{"formula": "magnesium sulfide (MgS2)", "sg": "R-3m", "xc": "HSE06@PBE", "calculated band gap [eV]": 2.08}
{"formula": "Ni6GeSi5", "sg": "Pmm2", "xc": "DFT-PBE", "calculated band gap [eV]": 0.00}
{"formula": "CdMnCl4", "case": "sheet, -1% uniaxial strain in its plane, at right angles to a shortest lattice vector", "xc": "hybrid DFT (HSE06)", "calculated band gap [eV]": 4.72}
{"formula": "ferroelectric LiNbO3", "sg": "R3c", "xc": "HSE06@PBE", "calculated band gap [eV]": 5.45, "experimental value": "band gap = 4.0 eV (trigonal)"}
{"formula": "SnGeF8", "sg": "C2/m", "case": "-1% strain applied along the [010] axis", "xc": "PBE0@PBE", "calculated band gap [eV]": 6.54}
{"formula": "zinc telluride (ZnTe)", "sg": "P63mc", "xc": "HSE06@PBE", "calculated band gap [eV]": 2.23, "experimental value": "ZnTe (zinc blende, F-43m): band gap = 2.25 eV"}
{"formula": "rutile GeO2", "sg": "P42/mnm", "case": "-1% biaxial strain in the (001) plane", "xc": "HSE06@PBE", "calculated band gap [eV]": 3.54, "experimental value": "unstrained GeO2 (rutile, P42/mnm): band gap = 4.68 eV (10 K, optical absorption)"}
{"formula": "intermetallic Ni3Pd", "sg": "Pm-3m", "case": "cell parameters taken from PdPt3", "xc": "DFT-PBEsol", "calculated band gap [eV]": 0.00}
{"formula": "calcium fluoride (CaF2)", "sg": "Fm-3m", "case": "+1% biaxial strain parallel to (001), zero out-of-plane strain", "xc": "HSE06@PBE", "calculated band gap [eV]": 9.05, "experimental value": "unstrained CaF2 (Fm-3m): band gap = 11.6 eV (band edge from absorption shoulder above the 11.2 eV exciton peak, VUV optical spectroscopy)"}
{"formula": "beta-SnS", "xc": "DFT (r2SCAN)", "calculated band gap [eV]": 0.41, "experimental value": "SnS (phase not stated): band gap = 1.1 eV (indirect, bulk)"}
{"formula": "hafnium titanium nitride (Hf2TiN3)", "sg": "C2/m", "case": "-3% strain applied along the [001] axis", "xc": "DFT-PBEsol", "calculated band gap [eV]": 0.00}
{"formula": "intermetallic ZrNb3", "sg": "Cmmm", "xc": "DFT-PBE", "calculated band gap [eV]": 0.00, "experimental value": "Zr0.25Nb0.75 (alloy): band gap = 0 eV (metallic, no gap)"}
{"formula": "lead tin oxide (PbSnO3)", "sg": "Amm2", "case": "+2.25% biaxial strain parallel to (010), zero out-of-plane strain", "xc": "hybrid DFT (HSE06)", "calculated band gap [eV]": 1.85, "experimental value": "unstrained PbSnO3 (Fd-3m): band gap = 2.8 eV (powder, UV-vis diffuse reflectance)"}
{"formula": "zirconium titanium niobium nitride (ZrTiNbN3)", "sg": "Imm2", "case": "-2.4% biaxial strain parallel to (001), zero out-of-plane strain", "xc": "DFT-PBEsol", "calculated band gap [eV]": 0.00}
{"formula": "yttrium gallium aluminum nitride (YGaAl2N4)", "sg": "P3m1", "case": "cell parameters taken from ScGaAl2N4", "xc": "DFT-PBE", "calculated band gap [eV]": 1.92}
{"formula": "In3P2As", "sg": "Imm2", "xc": "GW (G0W0@PBE)", "calculated band gap [eV]": 0.82}